First-principles data

Calculations on RuCo (space group Pm, no. 6) with GGA-PBEsol yield a formation enthalpy of 0.17 eV/atom.
With GGA-PBEsol, we obtain for AuNiIn (space group P63/mmc, no. 194) a formation enthalpy of -0.12 eV/atom.
With rVV10, we obtain for MgGeSe2 (space group P-6m2, no. 187) a formation enthalpy of -0.52 eV/atom.
With PBE+U, we obtain for Ag2Ti7Cr2O19 (space group C2/m, no. 12) a formation enthalpy of -2.84 eV/atom.
Calculations on Ta2MoCo9 (space group R3m, no. 160) with MACE-MPA-0 (machine-learned potential) yield a formation enthalpy of -0.16 eV/atom.
With r²SCAN+SOC, we obtain for AgLiTcCl6 (space group R3, no. 146) (remark: doubtful: it includes the strain energy of another functional's geometry) a formation enthalpy of -1.02 eV/atom.
Calculations on SnSi2C3 (space group Cm, no. 8) with r2SCAN meta-GGA (remark: doubtful: it includes the strain energy of another functional's geometry) yield a formation enthalpy of 0.14 eV/atom.
Calculations on ordered Sn0.25Ge0.75Te (space group C2/m, no. 12) with GGA-PBE (remark: doubtful: it includes the strain energy of another functional's geometry) yield a formation enthalpy of -0.12 eV/atom.
With GGA-PBEsol, we obtain for Co3Ni3Cd2N2 (space group P4mm) a formation enthalpy of -0.10 eV/atom.
With SevenNet-l3i5 (machine-learned potential), we obtain for SnZnO2 (space group P4mm, no. 99) (remark: doubtful: it includes the strain energy of another functional's geometry) a formation enthalpy of -1.15 eV/atom.
With r2SCAN meta-GGA, we obtain for rutile WO2 (space group P42/mnm, no. 136) (remark: doubtful: it includes the strain energy of another functional's geometry) a formation enthalpy of -2.01 eV/atom. Measurements on WO2 (P21/c) find a formation enthalpy of -589.6 kJ/mol (298 K, Kubaschewski thermochemical tables).
Calculations on MgPb2Hg3S6 (space group P4/mmm) with DFT-LDA (remark: doubtful: it includes the strain energy of another functional's geometry) yield a formation enthalpy of -0.48 eV/atom.